Simulation summary

With rVV10, we obtain for a sheet of Ga2Te5 [Cmc21] (1 layer) a cleavage energy of 0.4 J/m^2.
With DFT-LDA, we obtain for TiCo2Ni3Al4 [P4mm, No. 99] a DOS within ~0.4 eV of EF of 0.666 states/eV per atom.
Calculations on a neutral Ge-on-Au antisite in CaAuZn2Ge [I4mm, No. 107] (25-atom cell) with HISS yield a DOS within ~0.4 eV of EF of 0.246 states/eV per atom.
With HSE06 hybrid DFT, we obtain for a neutral vacancy on the Hf sublattice in La2HfO5 [Cmcm, No. 63] (48-atom cell) a computed largest energy gap near the Fermi level of 2.419 eV, a computed HOMO-LUMO gap of 1.361 eV, a net spin magnetisation per cell of 4 μB and a maximum local spin moment of 0.870 μB.
Calculations on a neutral Mg vacancy in MgMn2Cl6 [C2/m] (36-atom cell) with BEEF-vdW (remark: not the ground state) yield a net spin magnetisation per cell of 38 μB and a maximum local spin moment of 4.479 μB.
With HSE06 hybrid DFT, we obtain for N substituting for S (5-fold site) in SnGe3S2Te2 [Pm] (1 in 8) a computed largest energy gap near the Fermi level of 0.624 eV and a computed HOMO-LUMO gap of 0.000 eV.
With BLYP, we obtain for Zr5O8 [R-3m] (remark: doubtful: it includes the strain energy of another functional's geometry) a heat of formation of -3.1 eV per atom.
Calculations on Br substituting for Te (3-fold site) in Sn2Te3 [R-3m] (1 in 21) with optB88-vdW (remark: doubtful: it includes the strain energy of another functional's geometry) yield an energy of substitution of -1.1 eV.
With DFT (PBEsol), we obtain for Al replacing Si in Ti3SiO8 [P2/m, No. 10] (1 in 4) an energy of substitution of 0.7 eV.
With HSE06 hybrid DFT, we obtain for Cd6SeTe5 [R3, No. 146] a computed largest energy gap near the Fermi level of 1.440 eV and a computed HOMO-LUMO gap of 1.440 eV.
Experiment gives AgInSe2 (I-42d) a volume of 27.00 Å³/atom (diffraction). With DFT-LDA, we obtain for tetragonal silver indium diselenide a V/N of 27 Å3/atom.
With r²SCAN+rVV10, we obtain for Ir substituting for Co in ZrCo4Au [F-43m] (1 in 16) an energy of substitution of -0.4 eV.
Calculations on Cu3Ni3Sb2 [Fmmm, No. 69] with revTPSS yield a DOS within ~0.4 eV of EF of 0.603 states/eV per atom.
With DFT (PBEsol), we obtain for AgIn2AsSe2 (100) [I-4m2, No. 119] (4.3 Å film) an ionization potential of 4.6 eV.
Calculations on a neutral S-on-Se antisite (site 2 of 9) in Ta4MoSSe9 [R3m, No. 160] (45-atom cell) with DFT-LDA yield a DOS within ~0.4 eV of EF of 0.557 states/eV per atom.
Calculations on As replacing N in Ti6CN2 [P42/mnm, No. 136] (1 in 8) with DFT (PBEsol) yield a DOS within ~0.4 eV of EF of 0.562 states/eV per atom.